{"formula": "MgAgInSe2S", "sg": "P1", "xc": "r²SCAN", "cell volume per atom [Å3/atom]": 26}
{"formula": "Au2PdMg4", "sg": "R-3m, rhombohedral", "xc": "r²SCAN", "cell volume per atom [Å3/atom]": 19}
{"formula": "TiAl2BaO6", "sg": "R3, rhombohedral", "case": "R3 order with 67% unlike pairs", "xc": "MACE-MPA-0 (machine-learned potential)", "cell volume per atom [Å3/atom]": 14}
{"formula": "AlIn2YN4", "sg": "I4/mmm, tetragonal", "xc": "GGA-PBEsol", "cell volume per atom [Å3/atom]": 12}
{"formula": "Fe5PtPd3Ni", "sg": "P4mm", "case": "-1.5% biaxial strain in the (100) plane", "xc": "SevenNet-l3i5 (machine-learned potential)", "cell volume per atom [Å3/atom]": 13}
{"formula": "C6H7NO3", "sg": "P21/m, monoclinic", "case": "at 1.5 GPa", "xc": "rVV10", "cell volume per atom [Å3/atom]": 8, "experiment": "C6H7NO3 (P21/m) at ambient pressure: volume = 9.54 Å³/atom (200 K, diffraction)"}
{"formula": "InGaPAs", "sg": "I-4m2, tetragonal", "xc": "GGA-PBEsol", "cell volume per atom [Å3/atom]": 24}
{"formula": "AlRe8Ti3", "sg": "P3m1, trigonal", "case": "+1.5% biaxial strain in the (0001) plane", "xc": "GGA-PBEsol", "cell volume per atom [Å3/atom]": 16}
{"formula": "Sn3CoAgAu7", "sg": "Imm2, orthorhombic", "xc": "r²SCAN", "cell volume per atom [Å3/atom]": 18}
{"formula": "tungsten diselenide", "sg": "P-6m2, hexagonal", "case": "at 2 GPa", "xc": "rev-vdW-DF2", "cell volume per atom [Å3/atom]": 21, "experiment": "WSe2 (P63/mmc) at ambient pressure: volume = 20.15 Å³/atom (diffraction)"}
{"formula": "C4H10Br2CuN10", "sg": "P-1, triclinic", "xc": "r2SCAN+D3(BJ)", "cell volume per atom [Å3/atom]": 11, "experiment": "volume = 11.06 Å³/atom (295 K, diffraction)"}
{"formula": "Nb2BiKO6", "sg": "I-42m, tetragonal", "xc": "GGA-PBEsol", "cell volume per atom [Å3/atom]": 13}